hexagonal lanthanum(III) chloride (P6₃/m, No. 176), -2.4% equibiaxial strain in (0001), other strain components zero
functional: GGA-PBE
remark: without LO-TO splitting
highest-frequency Γ mode without LO–TO splitting: 254 cm^-1
lab value: unstrained LaCl3 (P63/m): highest zone-centre phonon 217 cm⁻¹ (Raman scattering)

rhombohedral Mg₂CdZn₂O₅ (R3m, No. 160), (101̄0) plane strained biaxially by +0.75%
functional: LDA
hole conductivity effective mass (directional harmonic mean): 0.530 m_0
strain energy: 0.786 meV atom⁻¹
half-trace of the in-plane stress tensor (compression negative): 1.375 GPa

hexagonal WMoS₄ (P6̄m2, No. 187), +1.5% equibiaxial strain in (0001), other strain components zero
functional: LDA
electron effective mass: 0.63 m_0

rhombohedral PbSiCSn (R3m, No. 160)
functional: r²SCAN+rVV10
enthalpy of formation: 0.46 eV atom⁻¹

NbN (P63mc), at 9 GPa
functional: GGA-PBE
electronic density of states near the Fermi level (within about 0.2 eV): 0.298 states/eV per atom
⟨v_F⟩: 3.280 10⁵ m/s

V5B2Si (I4/mcm), +1% biaxial strain in the (001) plane
functional: PET-OMat-S (machine-learned potential)
cell volume per atom: 11.4 Å^3/atom
lab value: unstrained V5B2Si (I4/mcm): volume 11.38 Å³/atom (diffraction)

rhombohedral Al₂CS (R3m, No. 160), (0001) plane strained biaxially by -2%
functional: HSE06@PBE
theoretical minimum vertical band gap: 2.698 eV

TaNbN2 (P-6m2), +1.2% uniaxial strain along [1-100]
functional: WC
electronic density of states near the Fermi level (within about 0.2 eV): 0.077 states/eV per atom
strain energy: 2.669 meV atom⁻¹
uniaxial normal stress (compression negative): 6.494 GPa

monoclinic TaSbO₅ (Pm, No. 6)
functional: mBJ
theoretical energy band gap: 2.51 eV

rutile GeO2 (P42/mnm)
functional: LDA
cell volume per atom: 9.2 Å^3/atom
lab value: volume 9.21 Å³/atom (diffraction)

tetragonal TaMoC₂ (P4/mmm, No. 123)
functional: optB86b-vdW
theoretical energy band gap: 0.00 eV

α-silicon nitride (P31c, No. 159)
functional: LDA
electron effective mass: 0.69 m_0
lab value: Si3N4 (amorphous): electron mass 0.5 m_e (film, approximate value)